DFT (r2SCAN) predicts that ZnHfF6 (Pmn21) (no spin) has a calculated electronic band gap of 6.18 eV.
hybrid DFT (HSE06) predicts that Ru3MnMg3Sb3O20 (Cmm2, No. 35) has a calculated electronic band gap of 0.78 eV.
hybrid DFT (HSE06) gives Ag2YO4 (C2/c, No. 15) a calculated electronic band gap of 1.62 eV.
hybrid DFT (HSE06) predicts that GaMg3N3 (C2/m, No. 12) has a calculated electronic band gap of 2.72 eV.
hybrid DFT (HSE06) predicts that Ti3O5 (Cmcm, No. 63) has a calculated electronic band gap of 1.50 eV. Measurements on Ti3O5 (C2/m) find a band gap of 0.14 eV.
hybrid DFT (HSE06) predicts that CsYSn4S10 (Cm) has a calculated electronic band gap of 2.57 eV.
hybrid DFT (HSE06) predicts that TeO2 (P21/m) has a calculated electronic band gap of 3.60 eV. Experiment gives TeO2 (α, P41212) an optical gap of 3.75 eV.
DFT (r2SCAN) gives AuGeNbO5 (Cm, No. 8) a calculated electronic band gap of 1.51 eV.
r2SCAN+U predicts that WMn2CoO6 (R3, No. 146) has a calculated electronic band gap of 2.12 eV.
hybrid DFT (HSE06) gives PtCs2H6 (Fm-3m, No. 225) a calculated electronic band gap of 4.89 eV.
hybrid DFT (HSE06) predicts that Bi4B18SeS17 (P1) has a calculated electronic band gap of 0.19 eV.
DFT-PBEsol predicts that PtNi3Fe4Si16 (P4/mmm, No. 123) has a calculated electronic band gap of 0.00 eV.
hybrid DFT (HSE06) predicts that LiCl (P63/mmc) has a calculated electronic band gap of 7.74 eV. Experiment gives LiCl (Fm-3m) an optical gap of 8.6 eV (lowest absorption peak).
DFT (r2SCAN) gives MgLiGe3N5 (P21, No. 4) (ISPIN = 1) a calculated electronic band gap of 3.23 eV.
r2SCAN+rVV10 predicts that V2O5 (P-62m, No. 189) has a calculated electronic band gap of 0.47 eV. In the lab, V2O5 (Pmmn) shows a band gap of 2.3 eV.
r2SCANh gives HfNa2S3 (Fddd, No. 70) a calculated electronic band gap of 3.02 eV.
r2SCAN+rVV10 gives TiAlNS2 (P3m1, No. 156) a calculated electronic band gap of 0.70 eV.
DFT (r2SCAN) gives RuW2C (P-6m2, No. 187) (ISPIN = 1) a calculated electronic band gap of 0.00 eV.
r2SCAN+rVV10 predicts that WRuNbTe6 (P-62c, No. 190) has a calculated electronic band gap of 0.00 eV.
DFT (r2SCAN) gives AgCd2P2O8 (I4cm, No. 108) a calculated electronic band gap of 0.66 eV.
DFT (r2SCAN) gives Al2CaO4 (Cmcm, No. 63) a calculated electronic band gap of 5.35 eV.
r2SCAN+rVV10 predicts that Zr2WSe7 (P21/m) has a calculated electronic band gap of 0.00 eV.
r2SCAN+U gives VIn3Fe2O9 (P63mc, No. 186) a calculated electronic band gap of 0.59 eV.
HSE06+D3 gives MgGeO4H2 (P21, No. 4) a calculated electronic band gap of 5.69 eV.